Calculated properties

When Al₆PSb₅ (Pmmm, orthorhombic) (under an applied pressure of 6 GPa) is calculated with DFT (PBEsol), the average volume per atom is 19 Å3/atom.

When Mo₂WRu₄Co (C2/m, monoclinic) (under an applied pressure of 2.5 GPa) is calculated with DFT (PBEsol), the average volume per atom is 14 Å3/atom.

When TaWMo₄CoIr (Pmm2, orthorhombic) is calculated with DFT (PBEsol), the average volume per atom is 15 Å3/atom.

When carbon ditelluride (Pbcn, orthorhombic) is calculated with DFT (LDA), the average volume per atom is 29 Å3/atom.

We ran DFT (PBEsol) on Cu₃InS₆ (Cmmm, orthorhombic) and found that its average volume per atom is 18 Å3/atom.

We ran PET-MAD-S 1.6 (machine-learned potential) on Hf₂MoC₂N (Imm2, orthorhombic) and found that its average volume per atom is 12 Å3/atom.

When carbon dioxide (Pbcn, orthorhombic) is calculated with DFT (LDA), the average volume per atom is 13 Å3/atom. In the lab, CO2 (Pa-3) shows a volume of 14.82 Å³/atom (150 K, diffraction).

When Sc₃RuCoAl₃Ga (Pm, monoclinic) (Pm ordering, 67% unlike pairs) is calculated with DFT (PBEsol), the average volume per atom is 16 Å3/atom.